- TiWTc2 (space group F-43m, no. 216): DFT-r2SCAN density 11.90 g/cm³, energy above competing phases 291 meV/atom, cohesive energy 6.46 eV/atom, states at Fermi level 0.84 per eV per atom
- CuTi3O3 (space group Pm-3m, no. 221): DFT-r2SCAN density 5.65 g/cm³, energy above competing phases 545 meV/atom, cohesive energy 5.63 eV/atom, states at Fermi level 0.63 per eV per atom
- niobium oxide dichloride (NbOCl2) (space group C2, no. 5): rev-vdW-DF2 net moment 0.00 μB per atom
- RuSeS (space group P213, no. 198): DFT-r2SCAN net moment 0.00 μB per atom
- TlGa(SO4)2 (space group P-3, no. 147): DFT-r2SCAN density 4.67 g/cm³, energy above competing phases -35 meV/atom, cohesive energy 4.38 eV/atom
- SrAlNbO5 (space group C2/c): DFT-r2SCAN energy of formation -3.22 eV per atom
- Th3GeC (space group Cmcm, no. 63): DFT-PBEsol rise of pressure for each kelvin at fixed volume and 300 K by PBEsol 2.20 MPa/K, absolute value of the change of pressure for each kelvin at fixed volume and 300 K by PBEsol 2.20 MPa/K
- jeppeite (potassium hexatitanate) (space group C2/m, no. 12): DFT-HSE06 computed band gap 4.54 eV [experiment: band gap 3.5 eV (powder)]
- SnBrF (space group P21, no. 4): r²SCAN+rVV10 (remark: without LO-TO splitting) top optical phonon 331 cm⁻¹
- Lu4ReRu (space group P4/mmm, no. 123): DFT-r2SCAN energy of formation -0.19 eV per atom
- La2SiO4I2 (space group P21/c): r²SCAN+D4 lowest optical vibration at Γ 10 cm⁻¹, highest vibration at Γ, with the longitudinal shift 1016 cm⁻¹, least principal static permittivity 6.59
- Lu2Sc2NH4 (space group P-3m1, no. 164): DFT-PBE density 6.82 g/cm³, energy above competing phases 48 meV/atom, cohesive energy 4.26 eV/atom, states at Fermi level 0.18 per eV per atom
- CsCl-type TmMg: DFT-r2SCAN (remark: 4f moments left out) net moment 0.00 μB per atom
- LiRh2Ga (space group Fm-3m, no. 225): DFT-r2SCAN computed band gap 0.00 eV
- CsBiBr4 (space group P4/nbm, no. 125): r²SCAN+rVV10 (remark: without LO-TO splitting) top optical phonon 152 cm⁻¹
- BaAl2Si2O8 (space group R-3): DFT-r2SCAN volume 12.1 Å³ per atom [experiment: BaAl2Si2O8 (P21/c): volume 14.31 Å³/atom (diffraction)]